Computed values

We ran HSE06+D3(BJ) on beta-Sn3N4 [P63/m] and found that its calculated smallest direct gap is 1.428 eV. When Sn3N4 (γ, spinel, Fd-3m) is measured, the band gap is 1.55 eV.
We ran PBEsol on SnWO5 [Pmc21] and found that its calculated smallest direct gap is 1.655 eV.
When monoclinic TiSiO₄ [P2] is calculated with PBEsol0, the calculated smallest direct gap is 6.279 eV.
We ran HSE06 on tetragonal In₂PAs [P4̄m2] and found that its calculated smallest direct gap is 0.634 eV.
We ran revPBE on rhombohedral Ge₂SeTe [R3̄m] and found that its calculated smallest direct gap is 0.151 eV.
When trigonal MgSnN₂ [P3m1] is calculated with HSE06, the calculated smallest direct gap is 0.757 eV. In experiments on MgSnN2 (alloy, Fm-3m), the band gap is 2.3 eV.
When scheelite SrWO4 [I41/a] (at 7.5 GPa) is calculated with r²SCAN, the calculated smallest direct gap is 4.851 eV.
When monoclinic HfWO₅ [Pm] (-1.2% uniaxial strain along [001]) is calculated with PBE, the calculated smallest direct gap is 1.021 eV.
When chalcopyrite CuInSe₂ is calculated with B3LYP, the calculated smallest direct gap is 0.859 eV. In the lab, it shows a band gap of 1.01 eV (tetragonal, direct).
We ran GW (G0W0 from PBE) on hexagonal InAlS₃ [P6₃/mmc] (+1% uniaxial strain along [11-20]) and found that its calculated smallest direct gap is 2.213 eV.
We ran HSE06 on orthorhombic LaBO₃ (at 1.5 GPa) and found that its calculated smallest direct gap is 6.870 eV.
When ZrSiO4 [R-3m] is calculated with PBE0@PBE, the calculated smallest direct gap is 6.263 eV.
When tetragonal Ba₂TiSnO₆ [P4/mmm] (-1.5% biaxial strain in the (001) plane) is calculated with LDA, the calculated smallest direct gap is 3.058 eV.
When rhombohedral LiSbS₂ [R3̄m] (+1% uniaxial strain along [11-20]) is calculated with PBEsol, the calculated smallest direct gap is 0.876 eV.
When trigonal PbHgSe₂ [P3m1] is calculated with HSE06@PBE, the calculated smallest direct gap is 1.323 eV.
When rhombohedral Sn₄S₅Se₃ [R3m] is calculated with LDA, the calculated smallest direct gap is 0.544 eV. As measured, SnS1.25Se0.75 (alloy, P-3m1) has an optical gap of 1.71 eV (300 K, piezoreflectance).
We ran HSE06 on tetragonal Sr₂TiSnO₆ [I4/m] (+1.6% uniaxial strain along [001]) (remark: doubtful: the step to a band edge, which was taken from another method's bands, may not hold here) and found that its calculated smallest direct gap is 4.659 eV.
When tetragonal BaCaCu₄O₄ [I4̄m2] is calculated with LDA, the calculated smallest direct gap is 1.688 eV.
We ran GW (G0W0 from PBEsol) on cubic Pb₄Se₃S [Pm3̄m] and found that its calculated smallest direct gap is 0.582 eV.
When trigonal Al₅GaP₆ [P31m] is calculated with HSE06, the calculated smallest direct gap is 2.951 eV.
We ran HSE06@PBE on rhombohedral MoSe₂ [R3m] (on the lattice of MoS2) and found that its calculated smallest direct gap is 2.000 eV. As measured, unstrained MoSe2 (P63/mmc) has a smallest direct gap of 1.47 eV (single crystal, optical absorption).
We ran PBEsol on hexagonal MoSSe [P6̄m2] and found that its calculated smallest direct gap is 0.889 eV.
We ran HSE06 on CaBaTi2O6 [Pmm2] and found that its calculated smallest direct gap is 3.860 eV.
When SrCu2O2 [I41/amd] (+1.6% biaxial strain in the (001) plane, other dimensions held) is calculated with PBE, the calculated smallest direct gap is 1.729 eV. As measured, unstrained SrCu2O2 (I41/amd) has a band gap of 3.3 eV (298 K).
When Hf4S7Se [R3m] is calculated with PBE, the calculated smallest direct gap is 0.556 eV.
When Pb2ZnSSe2 [Cm] is calculated with HSE06@PBE, the calculated smallest direct gap is 2.083 eV.
We ran PBE on tetragonal Sr₂HfSnO₆ [I4/m] (-1% biaxial strain in the (001) plane) and found that its calculated smallest direct gap is 4.431 eV.
When trigonal Zr₂TiS₃Se₃ [P3m1] is calculated with PBE+D3(BJ) (remark: doubtful: the gap is so narrow that the bands may be crossed or inverted), the calculated smallest direct gap is 0.196 eV.
When monoclinic Hf₂TiS₆ [C2/m] is calculated with PBE+D3(BJ), the calculated smallest direct gap is 0.439 eV.
When Sn3GeO8 [C2/m] (-3% biaxial strain in the (001) plane) is calculated with HSE06@PBE, the calculated smallest direct gap is 3.159 eV.
We ran PBE+D3(BJ) on tetragonal LaOI [P4/nmm] and found that its calculated smallest direct gap is 3.196 eV. Measurements on it find an optical gap of 4.82 eV (powder, diffuse reflectance edge).
When rhombohedral KZn₂BO₃Cl₂ [R32] (-1.6% biaxial strain in the (0001) plane) is calculated with HSE06@PBE, the calculated smallest direct gap is 6.111 eV.